DFT results

Q: What does DFT-LDA give for ZrSeTe (space group #164)?
A: The average volume per atom is 26.3 Å3/atom.

Task: estimate the rev-vdW-DF2 result for WSSe (space group #12).
Answer: average volume per atom 19.6 Å3/atom

Task: estimate the PET-OMat-S (machine-learned potential) result for Mg₃CdZn₂O₆ (space group #8).
Answer: average volume per atom 13.0 Å3/atom

Q: What does DFT (PBEsol) give for Y4MgZnSe8 (space group F-43m)?
A: The average volume per atom is 26.8 Å3/atom.

Task: estimate the CHGNet 0.3.0 (machine-learned potential) result for CuPt-ordered In₂AsSb.
Answer: average volume per atom 32.7 Å3/atom

Task: estimate the PET-OMAD-S (machine-learned potential) result for Ga₃AsSb₂ (space group #119).
Answer: average volume per atom 26.5 Å3/atom

Q: What does optB88-vdW give for diamond cubic elemental silicon?
A: The average volume per atom is 20.4 Å3/atom.
In experiments on it, the volume is 20.02 Å³/atom (diffraction).

Q: What does DFT-LDA give for rock-salt TaC (space group Fm-3m)?
A: The average volume per atom is 10.7 Å3/atom.
Experiment gives it a volume of 11.04 Å³/atom (diffraction).

Q: What does SevenNet-0 (machine-learned potential) give for ZrTiO4 (space group C2/m)?
A: The average volume per atom is 13.3 Å3/atom.

Q: What does r2SCAN meta-GGA give for WMoO₆ (space group #74)?
A: The average volume per atom is 14.1 Å3/atom.

Task: estimate the PET-OMat-S (machine-learned potential) result for ScSnSe₂I (space group #119).
Answer: average volume per atom 34.1 Å3/atom

Q: What does SevenNet-l3i5 (machine-learned potential) give for Au₂AlGa₃ (space group #224)?
A: The average volume per atom is 19.6 Å3/atom.

Task: estimate the PBE+D3(BJ) result for paraguanajuatite (dibismuth triselenide).
Answer: average volume per atom 28.1 Å3/atom
Experimentally, it has a volume of 28.38 Å³/atom (diffraction).

Task: estimate the DFT (PBEsol) result for niobium diarsenide (space group #12).
Answer: average volume per atom 17.7 Å3/atom
Experiment gives it a volume of 18.01 Å³/atom (295 K, diffraction).

Q: What does GFN1-xTB (tight binding) give for ZrSi2N4 (space group Imma)?
A: The average volume per atom is 10.1 Å3/atom.

Task: estimate the optB88-vdW result for Mg₃ZnSe₄ (space group #221).
Answer: average volume per atom 20.9 Å3/atom